{"compound": "ZrNiSi2", "space_group": "Pmc21", "method": "MACE-MPA-0 (machine-learned potential)", "remark": "without LO-TO splitting", "highest optical phonon frequency at Γ [1/cm]": 326}
{"compound": "rhombohedral Y2O3", "space_group": "R-3c", "method": "GGA-PBE", "remark": "without LO-TO splitting", "highest optical phonon frequency at Γ [1/cm]": 565, "expt.": "Y2O3 (Ia-3): highest zone-centre phonon = 592 cm⁻¹ (powder, Raman)"}